According to PET-MAD-S 1.6 (machine-learned potential), K2Sb2Al2O7 (P-3m1) has a V/N of 17 Å^3/atom. In experiments on it, the volume is 17.00 Å³/atom (293 K, diffraction).
According to MACE-MPA-0 (machine-learned potential), In2AgNiPd (P3m1) ((0001) plane strained biaxially by -1.5%) has a V/N of 18 Å^3/atom.
At the DFT (PBE) level, Fe3CrCo2O8 (R-3m) ((0001) plane strained biaxially by +0.75%) shows a V/N of 10 Å^3/atom.
At the DFT (PBE) level, Nb2CN (P4/mmm) shows a V/N of 11 Å^3/atom.
At the DFT (PBE) level, Co5Pd3Si8 (Cm) shows a V/N of 13 Å^3/atom.
At the PET-MAD-S 1.6 (machine-learned potential) level, ScAl3N4 (P-43m) shows a V/N of 11 Å^3/atom.
At the PET-OMat-S (machine-learned potential) level, LiNiLa2Sb4 (P-4m2) shows a V/N of 25 Å^3/atom.
At the optB88-vdW level, 1T-TiSe2 (P-3m1) (P = 3 GPa) shows a V/N of 21 Å^3/atom. When TiSe2 (P-3m1) at ambient pressure is measured, the volume is 21.60 Å³/atom (diffraction).
According to EAM (force field), TiW3 (C2/m) (-2% uniaxial strain along [010]) has a V/N of 16 Å^3/atom.
At the GFN1-xTB (tight binding) level, CoRu7 (Amm2) (+1% uniaxial deformation along [001]) shows a V/N of 14 Å^3/atom.
According to DFT (PBEsol), Zn6S3SeTe2 (P3m1) has a V/N of 23 Å^3/atom.
At the SevenNet-0 (machine-learned potential) level, Y2SrSi2 (P4mm) (+1% uniaxial deformation along [001]) (remark: doubtful: it relaxed to a cell whose proportions differ from the given one's by over 8%) shows a V/N of 36 Å^3/atom.
According to GFN1-xTB (tight binding), InGaAl3As5 (R3m) (+1.5% biaxial strain in the (0001) plane) has a V/N of 23 Å^3/atom.
At the DFT (PBEsol) level, Ga3Al4P7 (R3m) (R3m order with 14% unlike pairs) shows a V/N of 20 Å^3/atom.
According to DFT-LDA, Sn3RbCs2I9 (P-3m1) has a V/N of 44 Å^3/atom.
At the DFT (PBEsol) level, AgSbSe2 (P3m1) (P = 4 GPa) shows a V/N of 27 Å^3/atom.
According to TPSS, SiSn (P63mc) ((0001) plane strained biaxially by +1%) has a V/N of 28 Å^3/atom.
At the SevenNet-l3i5 (machine-learned potential) level, ZrHfO4 (P21) ((010) plane strained biaxially by +2.4%) shows a V/N of 12 Å^3/atom.
According to rigid-ion Morse (force field), TiO2 (P3121) has a V/N of 19 Å^3/atom. In experiments on TiO2 (P42/mnm), the volume is 10.41 Å³/atom (diffraction).
According to PET-OMAD-S (machine-learned potential), CoNiSi2 (P21) (-3% uniaxial strain along [100]) has a V/N of 11 Å^3/atom.
According to GFN1-xTB (tight binding), AlB7N8 (Imm2) (P = 4 GPa) has a V/N of 9 Å^3/atom.
At the DFT (r2SCAN) level, KMgH3 (Pm-3m) (+0.75% biaxial strain in the (001) plane) shows a V/N of 13 Å^3/atom. Measurements on unstrained KMgH3 (Pm-3m) find a volume of 13.04 Å³/atom (diffraction).
According to rigid-ion Morse (force field), Ti2CaBaO6 (P4/mmm) has a V/N of 12 Å^3/atom.
At the PET-MAD-S 1.6 (machine-learned potential) level, ZrHfSrBaO6 (R-3m) shows a V/N of 14 Å^3/atom.